InNi₂PdSb (P3m1), +3% biaxial strain in (0001), no Poisson relaxation / BEEF-vdW / D(E) averaged from about 0.2 eV below to about 0.2 eV above EF: 0.639 states/eV per atom / strain energy per atom: 24.00 meV atom⁻¹ / average in-plane stress (tensile positive): 6.918 GPa
Co₂Ge (P6̄2m) / r²SCAN+rVV10 / net magnetic moment μ: 0.80 Bohr magnetons per atom
Co4Pt5Cu (P4/mmm) / DFT-LDA / D(E) averaged from about 0.2 eV below to about 0.2 eV above EF: 1.044 states/eV per atom / spin polarisation of the electronic states near the Fermi level: -49.56 % / GH: 122.7 GPa / Hill-averaged Young's modulus: 319.1 GPa / C11: 479.3 GPa / C12: 134.6 GPa
CaAuBi (P63/mmc), at 8 GPa / BEEF-vdW (remark: doubtful: it relaxed to a cell whose proportions differ from the given one's by over 8%) / V/N: 24.1 Å³/atom [experiment: CaAuBi (F-43m) at ambient pressure: volume = 26.80 Å³/atom (diffraction)]
Pt₃Se₄Te₄V (P3m1), spin polarization neglected / rVV10 / D(E) averaged from about 0.4 eV below to about 0.4 eV above EF: 0.583 states/eV per atom / energy relative to the ferromagnetically initialized configuration: 208.2 meV per V atom
C₁₂H₁₂S₄ (P2₁/c), external pressure of 0.5 GPa / HSE06+D3(BJ) / calculated direct band gap: 2.342 eV
Cu₂HfIn₂Pt₂Ti (I4̄) / MACE-MPA-0 (machine-learned potential) / formation energy from the elements: -0.43 eV/atom
Pt₃Se₇TeZr (P3m1) / mBEEF / D(E) averaged from about 0.4 eV below to about 0.4 eV above EF: 0.189 states/eV per atom
MoSe₆V₂ (P6̄m2), +1% uniaxial strain parallel to [112̄0] / r²SCAN+rVV10 / a-axis length: 3.327 angstrom / lattice constant c: 19.95 angstrom / ρ_calc: 5.794 g/cm³ / ⟨dNN⟩: 2.502 angstrom / minimum distance from Se to its nearest neighbors: 2.488 angstrom / longest Se bond length in the first coordination shell: 2.540 angstrom
AsS2 (P-3m1) / HSE06+D3(BJ) (remark: doubtful: it includes the strain energy of another functional's geometry) / formation energy from the elements: 0.01 eV/atom
PdSe (R-3m) / vdW-DF2 / formation energy from the elements: -0.18 eV/atom
SnGe2C4Si (I-42m) / HSE06 hybrid DFT / relative energy E_rel (reference: I4̄ ordering): -14.88 meV atom⁻¹